CaFeOS (P21), -2.4% biaxial strain in the (100) plane by r²SCAN+rVV10 => largest spin moment on one atom 3.169 μB
F6 Mn1 Nb1 Rb2 (Fm-3m) by PBEsol+SOC => largest spin moment on one atom 4.439 μB, largest orbital moment on one atom, in size 0.072 μB
Ba2 Er2 O5 (C2/m), (010) plane strained biaxially by +2.25%, remaining dimensions unchanged by GGA-PBEsol => largest spin moment on one atom 2.851 μB, energy relative to the unstrained cell 12.01 meV/atom, mean in-plane stress, positive in tension 4.447 GPa
Ba2 Bi1 O6 Os1 (R-3), at a pressure of 1.5 GPa by mBEEF (remark: not the ground state) => largest spin moment on one atom 2.097 μB
SrTiF5 (C2/c), at 6 GPa by HSE => largest spin moment on one atom 0.752 μB
Al3 Fe2 Mn1 (P4/mmm), at a pressure of 8 GPa by HSE (remark: doubtful: the run may have ended in a false, metastable or unconverged electronic or spin state) => largest spin moment on one atom 3.671 μB
F6 Ni1 Zr1 (Fm-3m), -0.75% isotropic strain within the (001) plane by r²SCAN => largest spin moment on one atom 1.779 μB, energy relative to the unstrained cell 1.419 meV/atom, mean in-plane stress, positive in tension -1.938 GPa
CsEuS2 (P63/mmc) by HSE => largest spin moment on one atom 6.008 μB
iron(II) pyrophosphate (C2/m) by HSE => largest spin moment on one atom 3.730 μB
C5 Cr1 Si3 Ti1 (P3m1), (0001) plane strained biaxially by +1%, remaining dimensions unchanged by r²SCANh => largest spin moment on one atom 2.086 μB, energy relative to the unstrained cell 3.509 meV/atom, mean in-plane stress, positive in tension 4.994 GPa
Br2 Cl4 K2 Mn1 (I4/mmm) by PBEsol+U => largest spin moment on one atom 3.514 μB
Ni2 O6 Sb1 Sc1 (R3), -1% isotropic strain within the (11-20) plane by r²SCAN (remark: not the ground state) => largest spin moment on one atom 1.674 μB, energy relative to the unstrained cell 2.143 meV/atom, mean in-plane stress, positive in tension -3.212 GPa [experimental value: unstrained Ni2 O6 Sb1 Sc1 (R3): ordered moment = 1.72 μB (for Ni, 4 K, neutron powder diffraction)]